We ran r²SCAN+rVV10 on BaSrAs2 [P63/mmc] and found that its enthalpy of formation is -1.29 eV atom⁻¹. We ran r2SCAN on CaTl2O2 [R-3m] and found that its smallest principal value of the conduction-band effective mass tensor is 0.50 m_e, its electron effective mass in the heaviest direction is 2.23 m_e, its DOS effective mass of electrons m_de is 1.89 m_e, its vertical energy gap from the conduction band edge to the next band up is 0.55 eV, its smallest vertical gap to the next band up among states near the conduction band edge is 0.40 eV and its smallest principal effective mass of holes is 0.64 m_e. We ran r2SCAN on Pb2Ag5O6 [P-31m] and found that its average volume per atom is 15.2 Å³/atom. Measurements on Pb2Ag5O6 (P-31m) find a volume of 15.13 Å³/atom (diffraction). We ran r²SCAN+rVV10, from the Fermi surface on La5B2N6 [C2/m] and found that its mean plasma energy ħω_p is 1.94 eV. We ran r2SCAN on Rb2Br3ClF2 [P4mm] and found that its average volume per atom is 28.9 Å³/atom. We ran PBEsol on In2MgLi [I4/mmm] and found that its enthalpy of formation is -0.22 eV atom⁻¹. We ran r2SCAN on Li3S [P6_3/m] and found that its average volume per atom is 15.2 Å³/atom. When CrCsTe2 [R-3m] is calculated with r²SCAN, averaged at 300 K, the ⟨m_h*⟩ is 0.90 m_e.